crystal, space group, case, method, remark, result, expt.
CoAl, "R3̄m, #166", -, DFT (PBEsol), -, Poisson's ratio (Voigt–Reuss–Hill average) 0.236; longitudinal wave velocity of the polycrystalline aggregate 7.534 km/s; S-wave velocity of the polycrystalline material 4.427 km/s; Debye temperature ΘD from the average sound velocity 652.1 K, "CoAl (Pm-3m): Debye temperature = 630 K (calorimetric, adiabatic low-temperature calorimetry)"
AlB2-type MnB₂, "P6/mmm, #191", "ε_[11̄00] = +1.5%, uniaxial", EV93, -, net spin moment 0.00 μ_B/atom, "unstrained MnB2 (AlB2 type, P6/mmm): saturation moment per atom = 0.0833 μB (bulk magnetic measurements)"
Ca₃BeN₂O, "P4/mmm, #123", -, DFT (PBEsol), without LO-TO splitting, ω_max(Γ) 1227 cm^-1, -
Ti4Si3C, Pm-3m, -, DFT (r2SCAN), -, ρ 4.008 g/cm3; ⟨dNN⟩ 2.461 Å; lattice parameter a 4.922 Å; average distance from C to its 6 nearest neighbors 2.461 Å; average distance from Si to its 6 nearest neighbors 2.461 Å, -
InGaPSb, "Pmm2, #25", -, revTPSS, doubtful: it includes the strain energy of another functional's geometry, heat of formation -0.09 eV/atom, -
Ca₂AgAlTe₄, "I4̄2m, #121", -, DFT (PBEsol), doubtful, reciprocal of the direction-averaged inverse hole effective mass 2.287 m0, -
Sr₂ZnNBi, "P2₁/m, #11", -, DFT (r2SCAN), -, "calculated direct gap Eg,dir 0.557 eV", -
Mg₆PtIn₂, "P6̄2m, #189", -, DFT (r2SCAN), -, cell volume per atom 21.1 A^3/atom, -
BaMgS₂O₈, "R3̄, #148", "(101̄0)-plane biaxial strain: +2.4%, cell clamped out of plane", DFT (r2SCAN), -, εs 8.6, -
TaSeS, P2/m, on the lattice of PtSeS, DFT (PBEsol), -, density of electronic states g(E) within roughly 0.4 eV on either side of the Fermi level 0.622 states/eV per atom, -
CrCu₂ScN, "P4/mmm, #123", -, hybrid DFT (HSE06), doubtful, bulk modulus B 111 GPa, -
HfSn₂Se₅Te, "Cm, #8", -, DFT-LDA, -, density of electronic states g(E) within roughly 0.2 eV on either side of the Fermi level 0.252 states/eV per atom, -
TiAlCu2, P4/nmm, -, DFT (r2SCAN), -, density of electronic states g(E) within roughly 0.2 eV on either side of the Fermi level 0.552 states/eV per atom, -
MnAgGa, "P6₃/mmc, #194", -, MS-PBEl, -, net spin moment 1.24 μ_B/atom, -
HgZnPb₂Bi₄, "I4̄, #82", -, r²SCAN+SOC, -, density of electronic states g(E) within roughly 0.2 eV on either side of the Fermi level 0.181 states/eV per atom, -
phi-AgIn₂, -, (110) plane strained biaxially by -3%, hybrid DFT (HSE06), -, calculated band gap Eg 0.00 eV, "unstrained AgIn2 (C16, I4/mcm): band gap = 0 eV (a metal, no gap)"